| compound | symmetry | system | method | remark | result | experiment |
|---|---|---|---|---|---|---|
| In5P4As | I-4 | - | PET-OMAD-S+D3(BJ) (machine-learned potential) | - | bulk modulus K 67 GPa | - |
| PbSiAs₂ | R3m | - | rev-vdW-DF2 | - | mean density of states in a window of roughly ±0.2 eV centred on EF 0.146 states/eV per atom | - |
| I2O5 | P21/c | +1.5% biaxial strain in the (010) plane | DFT-PBEsol | doubtful | hole effective mass (harmonic mean over directions) 3.809 m_0 | - |
| 2H-SiC | - | under biaxial strain of -0.75% in the (101̄0) plane | DFT-PBEsol | without LO-TO splitting | ω_max(Γ) 841 cm⁻¹ | unstrained SiC (3-layer polytype, F-43m): highest zone-centre phonon 795 cm⁻¹ (Raman) |
| PdAs₂ | Pa3̄ | - | DFT-r2SCAN | - | ν_VRH 0.277; longitudinal wave speed cL in a polycrystal 5.142 km/s; transverse acoustic velocity vT in polycrystalline form 2.854 km/s; θD from the mean sound velocity 359.3 K | - |
| La₂In | P6₃/mmc | under biaxial strain of +2% in the (0001) plane | DFT-PBEsol | - | mean density of states in a window of roughly ±0.2 eV centred on EF 1.568 states/eV per atom; strain energy 7.300 meV/atom; average of the two in-plane principal stresses (tension taken as positive) 1.865 GPa | - |
| ordered Si₀.₅Ge₀.₅ | R3̄m | under biaxial strain of +2% in the (101̄0) plane | DFT-PBE | - | cell parameter a 3.961 Å; c-axis lattice parameter 19.84 Å; ρ_calc 3.671 g/cm3; average nearest-neighbour interatomic distance 2.437 Å; shortest bond length from Ge to its first coordination sphere 2.462 Å; longest Ge–X distance (X = first-shell neighbor) 2.480 Å | - |
| KSrCO₃F | P6̄m2 | under biaxial strain of -2% in the (0001) plane | HSE06@PBE | - | calculated band gap Eg 5.9 eV | unstrained KSrCO3F (P-6m2): optical gap 6.36 eV (single crystal, UV transmission cut-off wavelength) |
| In₆N₅P | Cm | - | PET-MAD-S 1.6 (machine-learned potential) | - | lowest optical-branch frequency at the BZ center (negative for an imaginary mode) 62.08 cm⁻¹ | - |
| KCoO2 | I-4 | -1.5% biaxial strain in the (001) plane | PBEsol+U | - | magnetic moment per atom 0.0 Bohr magnetons per atom | - |
| ordered NiSi₀.₂₅Ge₀.₇₅ | Pm | -2.25% biaxial strain in (010), no Poisson relaxation | DFT-PBEsol | - | mean density of states in a window of roughly ±0.2 eV centred on EF 0.261 states/eV per atom; strain energy 14.66 meV/atom; average of the two in-plane principal stresses (tension taken as positive) -8.350 GPa | - |
| Ba₂VNbO₆ | P4/mmm | - | DFT-PBEsol | - | cell parameter a 4.018 Å; c-axis lattice parameter 8.028 Å; ρ_calc 6.592 g/cm3; average nearest-neighbour interatomic distance 2.154 Å; shortest bond length from V to its first coordination sphere 2.009 Å; longest V–X distance (X = first-shell neighbor) 2.023 Å | - |